1. In₂CdGeN₄ (space group No. 121): hybrid DFT (HSE06) calculated smallest valence-to-conduction band separation at the same k-point 1.14 eV
2. barium zinc orthosilicate (space group No. 173): hybrid DFT (HSE06) calculated smallest valence-to-conduction band separation at the same k-point 5.56 eV, calculated Eg^SOC 5.51 eV
3. GaMgCuTe₃ (space group No. 20): hybrid DFT (HSE06) calculated smallest valence-to-conduction band separation at the same k-point 1.71 eV
4. CuZn3InS5 (space group P1): r2SCANh calculated smallest valence-to-conduction band separation at the same k-point 2.06 eV, calculated Eg^SOC 2.05 eV, mass per unit volume 4.39 g/cm3, formation energy with respect to competing phases 10 meV/atom
5. Al₄As₂O₉ (space group No. 55): hybrid DFT (HSE06) calculated smallest valence-to-conduction band separation at the same k-point 5.30 eV, calculated Eg^SOC 5.23 eV
6. Ag₂GeS₃ (space group No. 9): hybrid DFT (HSE06) calculated smallest valence-to-conduction band separation at the same k-point 1.55 eV, calculated Eg^SOC 1.54 eV; vs lab value: Ag2GeS3 (Cmc21): smallest direct gap 2.13 eV (powder, UV-vis diffuse reflectance), band gap 1.98 eV (optical absorption edge)
7. lanthanum copper oxysulfide (space group No. 129): hybrid DFT (HSE06) calculated smallest valence-to-conduction band separation at the same k-point 2.89 eV; vs lab value: band gap 3.14 eV (tetragonal, direct)
8. In₂Cu₂SiS₆ (space group No. 9): hybrid DFT (HSE06) calculated smallest valence-to-conduction band separation at the same k-point 1.69 eV